Computed values

crystal & symmetry & system & theory & remark & result & experiment \\
\hline
AlIn3Sb4 system at a strain level of −1.3 percent & - & - & HSE with spin-orbit coupling, exact exchange interpolated by composition & - & lower of the Γ–X and Γ–L valley separations 0.295 eV & - \\
AgMgF4 & P2/m & - & r²SCAN & the magnetic order is undecided & largest atomic magnetic moment 0.62 Bohr magnetons; μ_0M_s 0.15 T; energy of the lowest non-ferromagnetic order relative to the ferromagnetic state 0.0 meV per magnetic atom & - \\
Th2Ni4Cu4P & Amm2 & - & r²SCAN & - & net spin moment 0.00 μ_B/atom & - \\
H3CO–Si(NH)(O)–S–Si–H surface dimer under +1.1% strain & - & - & PBE & - & strain and steric energy 0.97 eV per dimer; ionisation potential 3.95 eV & - \\
La3Sn & I4/mmm & - & PBE & - & volume per atom 32.2 Å^3/atom & La3Sn (Pm-3m): volume 33.65 Å³/atom (diffraction) \\
Er2MgNi2 (110) surface & P4/mbm & - & RPBE & - & dissociative adsorption barrier of gas-phase N2 (RPBE) 0.20 eV; dissociation barrier of adsorbed N2 (RPBE) 0.54 eV; RPBE molecular adsorption energy of N2 -0.59 eV; RPBE dissociative adsorption energy of N2 (adjacent fragments) -1.56 eV & - \\
La2Ru2Pb & Cmmm & - & r²SCAN & - & ΔEf -0.38 eV/atom & - \\
terbium trialuminide & R-3m & - & r²SCAN & - & ΔEf -0.47 eV/atom & - \\
4H-SiC with aluminum and germanium doping concentrations of 10^18.1 and 10^19.8 cm^-3, respectively, grown at 1525 °C, an anion share of 1 and a hydrogen pressure of 10^0 bar & - & - & VASP (PBEsol with hybrid band edges) & hydrogen from H2 or its compound with the anion, whichever gives it the lower chemical potential & log10 of the hole concentration in cm⁻³ 16.04; base-10 logarithm of the compensating charge per cubic centimeter 14.05; chemical-potential supersaturation -0.107 eV & - \\
calcium nitride bromide & R-3m & - & r²SCAN & - & net spin moment 0.00 μ_B/atom & - \\
marcasite-type ruthenium diphosphide & Pnnm & - & r²SCAN & - & ΔEf -0.69 eV/atom & - \\
Rb3BaAu2Sn2 & R-3m & without spin polarization & PBE & - & ΔEf -0.37 eV/atom & - \\
GaN: the GaN(10−10) surface with 1 Ga and 4 H added, structure 9d1ee0 & - & - & our DFT code (PBEsol) & - & energy difference ΔE with respect to the starting configuration -0.47 eV & - \\
Mn2NiGe2 & P-6m2 & - & r²SCAN & - & net spin moment 0.00 μ_B/atom & - \\
titanium(IV) selenide & P6_3mc & - & rev-vdW-DF2 & - & volume per atom 21.9 Å^3/atom & TiSe2 (P-3m1): volume 21.80 Å³/atom (diffraction) \\
HfO2: monoclinic HfO2 with 2 C and 1 N added, and 1 O removed, in charge state +1, structure 098eb8 & - & - & our DFT code (PBEsol) & - & energy difference ΔE with respect to the starting configuration -2.50 eV & - \\